Compound; Symmetry; Case; measured; Theory; Remark; Result
TaNbO5; P2/m; neutral Nb vacancy, 28-atom cell; -; PBEsol; -; net spin moment of the cell 2.998 μB
(110) ZnTe surface; -; 13.1 Å film; ionisation energy = 5.75 eV ((110) face); PBE0@PBE; -; ionization energy 6.09 eV
gamma TiAl; -; point defect V_Ti (q = 0), 32-atom cell, Ti-rich; -; PET-OMat-S (machine-learned potential); -; formation energy 1.85 eV
C; R-3m; neutral Li interstitial, 36-atom cell, from the pure elements; -; rVV10; doubtful; formation energy -0.48 eV
Zn3SSe2; R3, #146; -; -; PBE; doubtful: it includes the strain energy of another functional's geometry; formation energy -0.72 eV/atom
GaTe; P-3m1, #164; -; -; PBE; -; density of states within about 0.4 eV of the Fermi level 0.308 states/eV per atom
Ni3IrSi4; Pm, #6; point defect Al_Si (site 2 of 4), 12.5% Al; -; PBEsol; -; density of states within about 0.4 eV of the Fermi level 0.288 states/eV per atom
PbCdTe2; R3m; sheet, 2 layers; -; PBE+D3(BJ); doubtful; ionization energy 5.07 eV
HfZrSnSe6; P3m1, #156; point defect Ta_Zr, 1 in 4; -; PBE+D3(BJ); -; "lattice constant a 3.740 Å; lattice constant c 18.19 Å; mean distance from the doped site to its 6 nearest neighbours 2.621 Å; change in volume per atom -1.397 %"
K2TiF6; P-3m1, #164; point defect Ca_K, 1 in 6; -; PBE; -; "mean distance from the doped site to its 12 nearest neighbours 2.954 Å; change in volume per atom -0.413 %"
Ti2Ni2Cu2Al9; P3m1, #156; point defect Co_Ni (next to 8 Al and 3 Ti), 16.7% Co; -; PBEsol; -; density of states within about 0.4 eV of the Fermi level 0.466 states/eV per atom
(110) AlFe2Si surface; Fm-3m, #225; 7.9 Å film; -; PBE; doubtful; work function 4.84 eV
GeBi2Te4; R-3m, #166; atomically thin sheet, 1 layer; -; r2SCAN+rVV10; -; ionization energy 5.39 eV
Sn2S3Se; Cm, #8; atomically thin sheet, 3 layers; -; optB86b-vdW; doubtful; electron affinity 5.27 eV
K3NaCr2O8; P-3m1, #164; point defect Br_O (2-fold site), 12.5% Br; -; PBE+U; -; "net spin moment of the cell 1 μB; largest spin moment on one atom 1.050 μB"
WReO6; P4/mmm, #123; -; -; PBE; -; density of states within about 0.4 eV of the Fermi level 0.172 states/eV per atom
Al2S3; R-3c, #167; point defect V_Al (q = 0), 30-atom cell; -; PBEsol; -; "mean outward shift of the defect site's first shell of neighbours 0.007 Å; largest shift of a host atom 0.164 Å"
RbBr; -; thin (001)-oriented layer, about 10 Å thick; -; PBE; -; electron affinity 1.55 eV
sanmartinite (ZnWO4); -; (001) facet, 7.5 Å film; -; PBEsol; doubtful: it includes the strain energy of another functional's geometry; surface energy 1.36 J/m2
Na6MnCl8; Fm-3m, #225; -; volume = 23.59 Å³/atom (diffraction); PET-OMat-S (machine-learned potential); -; volume 24.2 Å³/atom
Al6P5As; Pmm2, #25; point defect H_i (q = 0), 24-atom cell; -; HSE06; -; "calculated widest gap near the Fermi level 1.444 eV; calculated gap between filled and empty levels 0.000 eV"
InAl2P3; I-4m2, #119; point defect Al_i (q = 0), 30-atom cell, from the pure elements; -; LDA; -; formation energy 3.43 eV
(010) Ba3Cd2As4 surface; C2/m, #12; 9.3 Å film; -; RPBE; doubtful: it includes the strain energy of another functional's geometry; surface energy 0.62 J/m2
(100) MnZnF2Cl2 surface; Cmmm, #65; 6.8 Å film; -; PBEsol; -; surface energy 0.19 J/m2